strontium magnesium tin selenide (SrMgSn2Se4) (space group Cmmm, No. 65), -1.5% (100) biaxial strain
functional: r2SCAN-L
volume: 26 A^3/atom

VSnSe3Te (space group Cm, No. 8)
functional: OFR2
remark: doubtful
density of states N(E) averaged over approximately E_F ± 0.2 eV: 0.534 states/eV per atom

magnesium tin oxide (Mg6SnO8) (space group Fm-3m, No. 225), +1.5% (001) biaxial strain
functional: GGA-PBEsol
conduction-band effective mass: 0.33 m₀

potassium lithium gallium fluoride (K2LiGaF6) (space group Fm-3m, No. 225), 2.5 GPa
functional: revPBE0
theoretical lowest direct band-gap energy E_dir: 9.979 eV

hafnium zirconium tantalum sulfide (HfZrTaS6), two-dimensional crystal, ε_biax = +1.2% in plane
functional: AM05
density of states N(E) averaged over approximately E_F ± 0.2 eV: 0.341 states/eV per atom
ΔE vs. the undeformed cell: 3.372 meV atom⁻¹
mean normal membrane stress (tension positive): 1.196 N/m

Cu3CS4 (space group I-42m, No. 121)
functional: BEEF-vdW
density of states N(E) averaged over approximately E_F ± 0.2 eV: 0.675 states/eV per atom

COSe (space group R3m, No. 160), +3% (10-10) biaxial strain
functional: r2SCAN+D3(BJ)
remark: without LO-TO splitting
highest optical phonon frequency at Γ: 2013 cm^-1

titanium nickel zinc germanide (TiNi4Zn2Ge) (space group P4/mmm, No. 123)
functional: GGA-PBEsol
volume: 12 A^3/atom

strontium scandium hafnium oxide (SrSc2HfO6) (space group R-3, No. 148)
functional: GGA-PBEsol
theoretical E_gap: 4.4 eV

Ag2Al2S3Te (space group C2, No. 5), +0.8% [001] uniaxial strain
functional: PBE0
theoretical E_gap: 3.3 eV

Co8P8Te5Se3 (space group P1, No. 1)
functional: evGW0@r2SCAN
theoretical lowest direct band-gap energy E_dir: 1.334 eV

C6H8N8S8 (space group C2/m, No. 12), 3 GPa
functional: HSE06+D3(BJ)
density of states N(E) averaged over approximately E_F ± 0.4 eV: 0.100 states/eV per atom

Cr2Pd3Pt3 intermetallic (space group Fmmm, No. 69)
functional: r²SCAN
remark: not the ground state
ρ_calc: 14.14 g cm⁻³
average nearest-neighbor distance: 2.748 Å
unit-cell edge length a: 7.771 Å
b lattice parameter: 7.773 Å
unit-cell parameter c: 7.844 Å
average of the 12 shortest interatomic distances from the Cr site: 2.756 Å

NiN4H6O4 (space group C2/m, No. 12)
functional: r2SCAN+rVV10
b lattice parameter: 8.658 Å
ρ_calc: 2.287 g cm⁻³
average nearest-neighbor distance: 1.170 Å
lattice angle β of the conventional cell: 99.86 °
shortest Ni–X distance (X in the first shell): 1.884 Å
first-shell Ni bond distance (max.): 1.892 Å

La4TiAsTe2 (space group P2/m, No. 10)
functional: GGA-PBEsol
density of states N(E) averaged over approximately E_F ± 0.2 eV: 0.970 states/eV per atom
spin polarisation of the electronic states near the Fermi level: 24.60 %
largest on-site spin moment: 1.865 μB

C4H6O2 (space group Fdd2, No. 43)
functional: LAK
remark: doubtful
hole effective mass (harmonic mean over directions): 4.754 m₀

rubidium magnesium chromium bromide (RbMgCrBr6) (space group P312, No. 149)
functional: LDA
magnetization M: 0.3 μ_B/atom

InAl3SbAs3 (space group P3m1, No. 156), +2% (0001) biaxial strain
functional: PET-MAD-S 1.6 (machine-learned potential)
volume: 27 A^3/atom

rubidium chromium tin selenide (RbCrSnSe4) (space group P1, No. 1), P1 ordered phase, 67% dissimilar pairs
functional: PBE0
theoretical E_gap: 1.7 eV

BaLa2Cu (space group R-3m)
functional: vdW-DF-cx
volume: 34 A^3/atom

cesium rubidium mercury antimonide (Cs2Rb2HgSb2) (space group R-3m, No. 166), +1% (0001) biaxial strain
functional: PBEsol+D3
conduction-band effective mass: 0.26 m₀

CoNi7Si2Ge2 (space group Pm, No. 6), 10 GPa
functional: TM
density of states N(E) averaged over approximately E_F ± 0.4 eV: 0.448 states/eV per atom

CuAuSn intermetallic (space group R-3m, No. 166)
functional: vdW-DF2
density of states N(E) averaged over approximately E_F ± 0.2 eV: 0.337 states/eV per atom

Zr2Fe2GeSb (space group I-42d, No. 122), ISPIN = 1
functional: LDA
theoretical E_gap: 0.0 eV

barium magnesium copper phosphide (BaMgCu5P2) (space group P4/mmm, No. 123), lattice fixed to that of BaMgNi5P2
functional: HSE
remark: doubtful
density of states N(E) averaged over approximately E_F ± 0.2 eV: 0.162 states/eV per atom

trirutile-type magnesium ditantalate, -4.5% (001) biaxial strain
functional: DSH
theoretical lowest direct band-gap energy E_dir: 5.740 eV
lab value: unstrained MgTa2O6 (P42/mnm): band gap 4.28 eV (absorption edge in optical transmission)

InSn2 (space group I4/mmm)
functional: vdW-DF3-opt1
density of states N(E) averaged over approximately E_F ± 0.2 eV: 0.515 states/eV per atom
⟨v_F⟩: 11.10 10⁵ m/s

Ba2PtAl (space group R3m)
functional: MACE-MPA-0 (machine-learned potential)
volume: 40 A^3/atom

lead cadmium telluride (PbCd2Te3) (space group P3m1, No. 156)
functional: GGA-PBEsol
remark: doubtful
hole effective mass (harmonic mean over directions): 0.765 m₀

yttrium scandium germanide (YSc2Ge4) (space group Immm, No. 71)
functional: HSE
volume: 20 A^3/atom

GaAl5P5As (space group P3m1), -2.4% biaxial strain in the (0001) plane
functional: vdW-DF3-opt1
theoretical lowest direct band-gap energy E_dir: 1.973 eV

C5H10N2S2 (space group C2/c)
functional: r2SCAN+D3(BJ)
E_form: -0.1 eV atom⁻¹